With HSE12, we obtain for a (11-20) slab of KCaBr3 (potassium calcium bromide) (R-3) (7.6 Å slab) an ionization potential of 7.8 eV.
With r2SCAN+D3(BJ), we obtain for a sheet of Pt2S3Se (P21/m) (1 layer) an ionization potential of 6.3 eV.
Calculations on a 2D sheet of SnCl2 (tin dichloride) (C2/m) (layer number N = 1) with TASK (remark: doubtful: the cells may differ in a second way, such as a distortion that only some of them made, so their differences needn't come from the stated change) yield an ionization potential of 6.6 eV. In experiments on SnCl2 (Pnma), the ionisation energy is 6.6 eV (film, UPS).
With r2SCAN+D3(BJ)-ATM, we obtain for a (010) slab of CaNb2O6 (calcium metaniobate) (C2/m) (3.8 Å slab) an ionization potential of 7.5 eV.
Calculations on a 2D sheet of AuAlClBr3 (P1) (2L) with HSE06+D3 (remark: doubtful) yield an ionization potential of 7.6 eV.
Calculations on the SrOsO3(001) surface (C2/m) (8.2 Å slab) with r2SCAN+rVV10 yield an ionization potential of 4.2 eV.
Calculations on the anti-CdCl2-type dicesium oxide(11-20) surface (R-3m) (6.2 Å slab) with PBEsol yield an ionization potential of 2.4 eV.
With HISS, we obtain for the (11-20) surface of CdAlSbS (R3m) (6.4 Å film) an ionization potential of 5.9 eV.
Calculations on a (100) slab of ZnO (zinc monoxide) (Pnma) (19.8 Å slab) with PBEsol yield an ionization potential of 6.0 eV. When ZnO (P63mc) is measured, the ionisation energy is 7.82 eV (photoemission threshold).
With HSE06, we obtain for the (10-10) surface of MgZn2O3 (P-3m1) (7.8 Å film) an ionization potential of 6.8 eV.
Calculations on the SrLaAuSTe2(010) surface (Cmcm) (21.6 Å slab) with HISS+SOC yield an ionization potential of 4.1 eV.
With LDA, we obtain for the (10-10) surface of MgSc2SnO6 (P-3m1) (8.7 Å film) an ionization potential of 5.7 eV.
With rVV10, we obtain for a sheet of InSbTe3 (Pnma) (1 layer) an ionization potential of 5.0 eV.
With SG4, we obtain for the (010) surface of K2HgTe2 (C2/m) (3.5 Å film) an ionization potential of 4.4 eV.
With TASK, we obtain for the ordered Cd0.2Hg0.8S0.4Se0.6(100) surface (I-4m2) (4.3 Å slab) an ionization potential of 5.6 eV.
With r2SCAN+rVV10, we obtain for a (010) slab of scrutinyite (plumbic oxide) (14.8 Å slab) an ionization potential of 7.6 eV.
With r2SCAN, we obtain for the ScAgTe2O8(010) surface (Cmmm) (3.6 Å slab) an ionization potential of 5.6 eV.
With SOGGA, we obtain for the ScNbCo2Sb2(100) surface (Pmn21) (10.5 Å slab) an ionization potential of 4.1 eV.
Calculations on the Na2Li2HfO4(001) surface (C2/m) (18.4 Å slab) with BEEF-vdW yield an ionization potential of 4.5 eV.
With r2SCAN, we obtain for the ordered Rb0.5K0.5SbS2(100) surface (C2) (11.4 Å slab) an ionization potential of 5.0 eV.
With PBEsol, we obtain for the Y6NiBr10(001) surface (P-1) (8.3 Å slab) an ionization potential of 3.9 eV.
Calculations on a Bi_Se center in a sheet of Si2Se (1 out of 16) with r2SCAN (remark: doubtful) yield an ionization potential of 4.8 eV.
With LAK, we obtain for the perite PbBiO2Cl(110) surface (10.2 Å slab) an ionization potential of 5.5 eV.
With r2SCAN+rVV10, we obtain for the Cr2TeO6(001) surface (P42/mnm) (18.3 Å slab) an ionization potential of 7.3 eV.
With HSE06, we obtain for the (010) surface of Ca2MgPAs (Cmc21) (7.9 Å film) an ionization potential of 3.6 eV.
Calculations on the Na2ScO6I(11-20) surface (R-3) (11.0 Å slab) with HISS yield an ionization potential of 7.8 eV.
Calculations on the NaBaAgSnSe4(100) surface (I-4) (14.8 Å slab) with PBEsol yield an ionization potential of 5.3 eV.
Calculations on the corundum-type gallium sesquioxide(0001) surface (6.7 Å slab) with LDA yield an ionization potential of 7.7 eV.
With r2SCAN+SOC, we obtain for the ordered Ga0.6Al0.4P0.6Sb0.4(11-20) surface (R3m) (8.1 Å slab) an ionization potential of 5.2 eV.
Calculations on the ordered Cd0.8Zn0.2Se0.4Te0.6(11-20) surface (R3m) (8.8 Å slab) with HSE06 yield an ionization potential of 6.0 eV.
Calculations on a sheet of TlCuSe (P4/nmm) (1 layer) with HSE12s yield an ionization potential of 3.5 eV.
With mTASK, we obtain for the (100) surface of orthorhombic TlO4Cl (Pnma) (9.3 Å film) an ionization potential of 7.4 eV.